Simulation summary

Formula	Symmetry	System	Method	Remark	Mean atomic volume [Å³/atom]	measured
cubic ZrTi	No. 221	-	rSCAN	-	19.9	-
orthorhombic CoFe	No. 65	(001) in-plane biaxial strain of -3%	EAM (force field)	-	10.9	unstrained CoFe (Pm-3m): volume 11.66 Å³/atom (diffraction)
orthorhombic silicon(IV) oxide (SiO2)	No. 40	(100) in-plane biaxial strain of -1%	DFT (PBEsol)	-	15.2	unstrained SiO2 (P3121): volume 12.62 Å³/atom (diffraction)
monoclinic PtPdNi2Ge4	No. 6	-	DFT (LDA)	-	14.3	-
tetragonal HoFe4Ni5Si4	No. 140	-	DFT (PBE)	-	12.3	-
rhombohedral La2PbHfO6	No. 148	(0001) in-plane biaxial strain of +3%	PET-MAD-S 1.6 (machine-learned potential)	-	16.8	-
orthorhombic WMoP2I2	No. 26	(010) in-plane biaxial strain of -3%	rev-vdW-DF2	-	21.1	-
tetragonal HfSnO4	No. 123	-	DFT (PBE)	-	11.2	-
cubic lead(II) titanate	-	-	DFT (PBEsol)	-	12.0	PbTiO3 (P4mm): volume 12.66 Å³/atom (90 K, diffraction)
rhombohedral Li2Ca4ZnCd	No. 166	(0001) in-plane biaxial strain of -1.5%	DFT (PBEsol)	-	26.3	-
hexagonal niobium diboride	-	(0001) in-plane biaxial strain of +2.4%	PET-OMAD-S (machine-learned potential)	-	9.4	-
monoclinic AlB2N3	No. 12	under an applied pressure of 1.5 GPa	rev-vdW-DF2	-	10.0	-
orthorhombic TaNb3As2N2	No. 25	-	SevenNet-l3i5 (machine-learned potential)	doubtful: it relaxed to a cell whose proportions differ from the given one's by over 8%	14.3	-
hexagonal hafnium(IV) silicate (HfSiO4)	No. 187	(10-10) in-plane biaxial strain of +1%	DFT (PBEsol)	-	23.1	unstrained HfSiO4 (I41/amd): volume 10.73 Å³/atom (diffraction)
SnSiC2	P63mc	-	PBE+D3	-	13.3	-
orthorhombic Co2ZrSnH6	No. 38	(001) in-plane biaxial strain of +1.6%	DFT (PBEsol)	-	8.6	-